DFT results

Compound & Symmetry & System & Method & Remark & Result & experiment \\
\hline
barium palladium copper silicide (BaPdCuSi) & No. 160 & - & DFT-PBEsol & - & intrinsic resistivity at 300 K 21 μΩ·cm & - \\
rutile stannic oxide & - & (100)-plane biaxial strain: +1% & DFT-PBEsol & - & strain energy 1.838 meV atom⁻¹; ⟨σ$_∥$⟩ (tension positive) 2.562 GPa & - \\
tantalum vanadium carbide (Ta$_2$VC$_3$) & No. 164 & - & DFT-r2SCAN & - & E$_f$ -0.7 eV per atom & - \\
francium manganese iodide (Fr$_2$MnI$_6$) & No. 225 & - & DFT-r2SCAN & - & volume per atom 44 Å³/atom & - \\
SrPtAuZn intermetallic & No. 160 & - & HISS+SOC & - & theoretical E$_g$ 0.0 eV & - \\
ScIn3O6 & R3 & - & SevenNet-0 (machine-learned potential) & without LO-TO splitting & top zone-centre optical mode 568 1/cm & - \\
CrB-type vanadium monoboride & - & - & PET-OMAD-S (machine-learned potential) & - & volume per atom 9 Å³/atom & volume 9.16 Å³/atom (295 K, diffraction) \\
copper cadmium iodide (Cu$_2$CdI$_4$) & No. 111 & - & DFT-PBEsol & - & theoretical E$_g$ 1.1 eV & - \\
K2CdThTe4 & P2/m & - & DFT-r2SCAN & - & hole effective mass (harmonic mean over directions) 0.598 m_e & - \\
PtGe3S4Se2Te2 & P1 & - & BEEF-vdW & - & E$_f$ -0.2 eV per atom & - \\
manganese iron silicide (Mn$_2$FeSi) & No. 123 & - & DFT-PBEsol & - & lowest q = 0 optical phonon frequency ν$_{opt}$ (minus sign if imaginary) 139.4 1/cm & - \\
KAu$_2$PSe$_4$ & No. 23 & at a pressure of 4.5 GPa & DFT-HSE06 & - & volume per atom 24 Å³/atom & - \\
silver sodium hydride (Ag$_2$Na$_3$H$_5$) & No. 12 & - & DFT-HSE06 & - & volume per atom 17 Å³/atom & - \\
barium gold antimonide (Ba$_2$AuSb) & No. 123 & same cell size and shape as Sr$_2$AuSb & DFT-HSE06 & - & mean density of states in a window of roughly ±0.2 eV centred on E$_F$ 0.249 states/eV per atom; average electron speed at the Fermi level 6.174 10⁵ m/s & - \\
magnesium zinc oxide (MgZn$_2$O$_3$) & No. 139 & at a pressure of 3 GPa & DFT-r2SCAN & - & volume per atom 9 Å³/atom & - \\
Ti3Pt & Pm-3n & at 1.5 GPa & DFT-HSE06 & - & lowest q = 0 optical phonon frequency ν$_{opt}$ (minus sign if imaginary) 120.3 1/cm & - \\
cesium silver titanium telluride (Cs$_2$Ag$_2$TiTe$_4$) & No. 21 & - & DFT-PBEsol & - & effective mass of electrons 0.72 m_e & - \\
barium silver gold oxide (Ba$_2$AgAuO$_4$) & No. 12 & shear strain of +1.12% between the [100] and [001] directions & TASK & - & theoretical E$_g$ 1.1 eV & - \\
GdSiO & No. 12 & uniaxial ε_[11-20] = +2%, ε$_⊥$ = 0 & DFT-r2SCAN & - & maximum phonon frequency at Γ (simulation cell) 486.9 1/cm; maximum site-projected spin moment 6.910 μ_B; strain energy 4.462 meV atom⁻¹; tension-positive uniaxial stress 3.950 GPa & - \\
lithium vanadium osmium germanide (LiVOsGe) & No. 216 & - & DFT-HSE06 & - & theoretical smallest direct gap 1.553 eV; hole effective mass (harmonic mean over directions) 0.491 m_e & - \\
Sr$_6$Cu$_2$AuBi$_3$ intermetallic & No. 71 & same cell size and shape as Ca$_6$Cu$_2$AuBi$_3$ & DFT-r2SCAN & without LO-TO splitting & top zone-centre optical mode 164 1/cm & - \\
tantalum niobium cobalt germanide (Ta$_3$NbCo$_4$Ge$_4$) & No. 215 & uniaxial ε_[110] = +1%, ε$_⊥$ = 0 & HSE12 & - & theoretical E$_g$ 1.9 eV & - \\
niobium vanadium sulfide (NbV$_2$S$_6$) & No. 148 & - & rVV10 & - & lowest q = 0 optical phonon frequency ν$_{opt}$ (minus sign if imaginary) -43.14 1/cm & - \\
RbScGeCl6 & P312 & - & r2SCAN+rVV10 & - & volume per atom 30 Å³/atom & - \\
BaCdH$_2$O$_2$F$_2$ & No. 6 & - & r2SCAN+D3(BJ)-ATM & doubtful & hole effective mass (harmonic mean over directions) 4.136 m_e & - \\
Sb$_4$Se$_4$TeS & No. 10 & - & rVV10 & - & Voigt–Reuss–Hill shear modulus 21.86 GPa; E$_{Hill}$ 55.09 GPa; maximum phonon frequency at Γ (simulation cell) 189.8 1/cm; mixing energy relative to Sb$_2$Se$_2$Te and Sb$_2$Se$_2$S in the R-3m structure 19.41 meV atom⁻¹; polycrystalline Poisson's ratio ν (Hill average) 0.260 & - \\
tungsten(VI) oxytetrachloride & No. 79 & - & rVV10 & - & volume per atom 23 Å³/atom & volume 23.94 Å³/atom (diffraction) \\
zinc-blende ZnSe & - & at a pressure of 0.5 GPa & DFT-r2SCAN & - & theoretical smallest direct gap 1.900 eV & ZnSe (F-43m) at ambient pressure: band gap 2.7 eV (bulk) \\
LaCuSn intermetallic & No. 216 & - & DFT (LDA) & - & mean density of states in a window of roughly ±0.2 eV centred on E$_F$ 0.125 states/eV per atom; Voigt–Reuss–Hill shear modulus 38.23 GPa; E$_{Hill}$ 98.97 GPa; single-crystal elastic constant C11 168.4 GPa; single-crystal elastic constant C12 36.16 GPa; single-crystal elastic constant C44 26.05 GPa & - \\
La$_2$SbTe & No. 160 & - & DFT-PBEsol & - & intrinsic resistivity at 300 K 61 μΩ·cm & - \\
MgCd$_2$SbClI$_2$ & No. 6 & - & DFT-PBEsol & doubtful & relative permittivity ε$_r$ (electronic contribution, averaged over directions) 5.515; direction-averaged n(0) 2.349 & - \\
Zr$_2$NbIn intermetallic & No. 123 & - & DFT-PBEsol & - & E$_f$ -0.2 eV per atom & - \\